Simulation summary

CN (Pnnm)
functional: HSE06
theoretical band-gap energy: 5.22 eV

monoclinic HgZn3S3Se (Cm)
functional: revM06
theoretical band-gap energy: 2.67 eV

tetragonal AuCu2Zn (I4/mmm)
functional: r2SCAN-L
theoretical band-gap energy: 0.00 eV

hexagonal Mg2Ga (P63/mmc), (0001) face, 14.4 Å film
functional: HSE12
theoretical band-gap energy: 0.00 eV

tetragonal MgW4Ir5 (P4/mmm), (110) face, 3.9 Å film
functional: HISS
theoretical band-gap energy: 0.00 eV

zircon-type gadolinium chromate(V)
functional: PBEsol
theoretical band-gap energy: 0.00 eV

SrCa2N2 (P-3m1), (11-20) surface, 9.8 Å film
functional: mBEEF
theoretical band-gap energy: 0.86 eV

Rb2MgHF3, (100)-oriented film, about 10 Å thick ({100} on the underlying tetragonal axes), with Tl for the outermost Rb
functional: HSE06
theoretical band-gap energy: 3.40 eV

monoclinic CdGePAs (Cc), (010) face, 16.5 Å film
functional: HSE06
theoretical band-gap energy: 1.35 eV

Mg2Zn3SSe4 (Imm2), (100) surface, 8.0 Å film
functional: HSE06
theoretical band-gap energy: 3.22 eV

trigonal GaAl3N2P2 (P3m1), (11-20) face, 3.5 Å film
functional: HSE06
theoretical band-gap energy: 3.58 eV

orthorhombic YCo2In (Pmma), (001) face, 7.1 Å film
functional: HSE06
theoretical band-gap energy: 0.00 eV

monoclinic ZrNbNiP (P21/m)
functional: HISS
theoretical band-gap energy: 0.00 eV

SrTe (P63/mmc), (10-10) surface, 8.0 Å film
functional: HSE06
theoretical band-gap energy: 2.85 eV
measured: bulk SrTe (Fm-3m): smallest direct gap 3.6 eV (optical spectroscopy)

Ir2MnTe6 (C2/m), (010) surface, 5.9 Å film
functional: HSEsol
theoretical band-gap energy: 0.00 eV

tetragonal NbAu4 (I4/mmm), (101) face, 5.7 Å film
functional: r2SCAN
theoretical band-gap energy: 0.00 eV